compound  space group  system  functional  remark  result  observed
Ti2CN  No. 65  -  r²SCAN  -  density of states within about 0.4 eV of the Fermi energy 0.307 states/eV per atom  -
HfVN2  No. 123  ferromagnetic configuration  GGA-PBEsol  -  volume per atom 10.1 A^3/atom  -
Ti4STe7  Pm  on the lattice of Mo4STe7  rev-vdW-DF2  -  density of states within about 0.4 eV of the Fermi energy 0.827 states/eV per atom  -
SnPb3O4  I4mm  +1.2% biaxial strain in the (001) plane  rev-vdW-DF2  -  strain component in the direction normal to (001) -1.699 %  -
K2MnCoF6  No. 123  under uniaxial strain of +1.6% in the [100] direction  GGA-PBEsol  not the ground state  theoretical Eg 0.00 eV  -
ordered In0.5Al0.5P  No. 115  under uniaxial strain of +1% in the [001] direction  GW (G0W0 from PBE)  -  theoretical Eg 2.21 eV  In0.5Al0.5P (alloy, F-43m): smallest direct gap 2.61 eV (film, 6e+17 carriers per cm³, p-type cladding layer in laser structure, photoreflectance)
ThCr2Si2-type KNi2Se2  -  under an applied pressure of 3 GPa  GGA-PBE  -  volume per atom 19.2 A^3/atom  KNi2Se2 (I4/mmm) at ambient pressure: volume 20.49 Å³/atom (diffraction)
Al2GaP2As  No. 156  -  GGA-PBE  -  electron effective mass 0.35 m_0  -
Ta2NbWC4  No. 160  -  GGA-PBEsol  -  density of states within about 0.2 eV of the Fermi energy 0.348 states/eV per atom  -
Ca3LaPb8  No. 115  -  GGA-PBE  -  ΔEf -0.23 eV atom⁻¹  -
rock-salt TiC  Fm-3m  -  optB86b-vdW  -  volume per atom 10.1 A^3/atom  volume 10.13 Å³/atom (diffraction)
RuIn3  No. 136  -  GGA-PBEsol  -  volume per atom 21.9 A^3/atom  -